First-principles data

Task: estimate the GGA-PBE result for NaCl-type stannous telluride.
Answer: mean atomic volume 32.7 Å^3/atom
Experiment gives it a volume of 31.55 Å³/atom (diffraction).

Task: estimate the GGA-PBEsol result for cubic cesium scandium thallium chloride (Cs2ScTlCl6) in Fm-3m, no. 225 (biaxially strained by -0.8% in the (001) plane).
Answer: directional harmonic mean hole mass ⟨1/mh*⟩⁻¹ 0.638 mₑ, elastic strain energy 0.914 meV atom⁻¹ and average of the two in-plane principal stresses (tension taken as positive) -0.459 GPa

Q: What does GGA-PBE give for orthorhombic PdRuFe4 intermetallic in Cmme, no. 67 (biaxially strained by +2.4% in the (001) plane)?
A: The electronic density of states near the Fermi level (within about 0.4 eV) is 0.984 states/eV per atom, the degree of spin polarisation around EF is -16.64 %, the max. atomic spin moment ms is 2.788 μB and the average of the two in-plane principal stresses (tension taken as positive) is 6.735 GPa.

Q: What does GGA-PBE give for tetragonal RbBr2Cl in P4/mmm, no. 123?
A: The mean atomic volume is 44.8 Å^3/atom.